DFT results

We ran GFN1-xTB (tight binding) on In3BP4 (space group R3m) and found that its mean atomic volume is 23.1 A^3/atom.
We ran r2SCAN on UCdO4 (space group Cmmm) (+0.8% uniaxial strain along [001]) and found that its mean atomic volume is 14.3 A^3/atom. In the lab, unstrained UCdO4 (Cmmm) shows a volume of 14.09 Å³/atom (diffraction).
When W3NP (space group I4/mcm) is calculated with r2SCAN, the mean atomic volume is 13.2 A^3/atom.
We ran r2SCAN+rVV10 on NaAc2FeS6 (space group Fm-3m) and found that its mean atomic volume is 21.4 A^3/atom.